{"formula": "CaHfPb2O6", "sg": "F-43m, no. 216", "xc": "SCAN", "electron band mass [m_0]": 0.36}
{"formula": "C10H10Cl4N2Pt", "sg": "C2/m, no. 12", "xc": "r²SCAN+rVV10+SOC", "electron band mass [m_0]": 2.68}
{"formula": "AgBC4PN3", "sg": "R3m, no. 160", "case": "+2.4% uniaxial deformation along [11-20]", "xc": "vdW-DF3-opt1", "remark": "doubtful", "electron band mass [m_0]": 3.26}
{"formula": "TaNbN2", "sg": "Imm2, no. 44", "case": "(001) in-plane biaxial strain of -1%", "xc": "WC", "electron band mass [m_0]": 0.43}
{"formula": "Mg3Hg2Se5", "sg": "I-4m2, no. 119", "case": "(001) in-plane biaxial strain of +1.5%", "xc": "r²SCAN", "electron band mass [m_0]": 0.14}
{"formula": "CsYHgSe3", "sg": "Cmcm, no. 63", "case": "uniaxial strain ∥ [010]: +1.5%, transverse dimensions constant", "xc": "r²SCAN", "electron band mass [m_0]": 0.27}
{"formula": "Pd2PtCd2O8", "sg": "C2/m, no. 12", "xc": "r²SCAN", "remark": "doubtful", "electron band mass [m_0]": 1.15}
{"formula": "lanthanum zirconate", "sg": "Fd-3m, no. 227", "case": "(111) in-plane biaxial strain of -1.2%", "xc": "GGA-PBEsol", "electron band mass [m_0]": 0.98}
{"formula": "LaZrNbO6", "sg": "P-31c, no. 163", "xc": "GGA-PBEsol", "remark": "doubtful", "electron band mass [m_0]": 2.51}
{"formula": "Ba4Zn2PNAs2", "sg": "Pm, no. 6", "case": "(001) in-plane biaxial strain of -1%", "xc": "BLYP+D3(BJ)", "remark": "doubtful", "electron band mass [m_0]": 0.73}
{"formula": "bismuth oxyselenide", "sg": "I4/mmm, no. 139", "xc": "HLE17", "electron band mass [m_0]": 0.21, "measured": "electron mass 0.37 m_e (along c)"}
{"formula": "SrMg4O5", "sg": "C2/m, no. 12", "case": "(001) in-plane biaxial strain of +1.5%", "xc": "r²SCAN", "electron band mass [m_0]": 0.37}
{"formula": "arsenopyrite-type iridium pernitride", "case": "-1% uniaxial deformation along [010]", "xc": "r²SCAN", "electron band mass [m_0]": 1.48}
{"formula": "In2AlSb3", "sg": "Imm2", "xc": "r²SCAN", "electron band mass [m_0]": 0.04}
{"formula": "weberite Na2NiCrF7", "case": "(001) in-plane biaxial strain of -1.5%", "xc": "r²SCAN", "electron band mass [m_0]": 2.50}
{"formula": "C6H4F4Br2N2", "sg": "P-1, no. 2", "xc": "r²SCAN+D3(BJ)-ATM", "remark": "doubtful", "electron band mass [m_0]": 5.72}
{"formula": "C6H8O4", "sg": "P1, no. 1", "case": "pressurized to 4 GPa", "xc": "rVV10", "remark": "doubtful", "electron band mass [m_0]": 2.42}
{"formula": "BaLu2O4", "sg": "Fd-3m, no. 227", "xc": "r²SCAN", "electron band mass [m_0]": 0.40}
{"formula": "silicon diselenide", "sg": "P-3m1, no. 164", "case": "(0001) in-plane biaxial strain of +0.75%", "xc": "PBEsol+D3(BJ)", "electron band mass [m_0]": 0.33}
{"formula": "C6H2Br2N2O", "sg": "P212121", "case": "at 4 GPa", "xc": "DFT-LDA", "electron band mass [m_0]": 3.22}
{"formula": "TlVN2", "sg": "Fd-3m", "xc": "SG4", "electron band mass [m_0]": 0.22}
{"formula": "C7Cl5N", "sg": "Pc", "xc": "DFT-LDA", "remark": "doubtful", "electron band mass [m_0]": 3.70}
{"formula": "C26H26Br2N2O3", "sg": "P-1", "xc": "MS0", "remark": "doubtful", "electron band mass [m_0]": 7.54}
{"formula": "ZnGa2SnN4", "sg": "Pm, no. 6", "xc": "GGA-PBEsol", "remark": "doubtful: the gap is so narrow that the bands may be inverted", "electron band mass [m_0]": 0.07}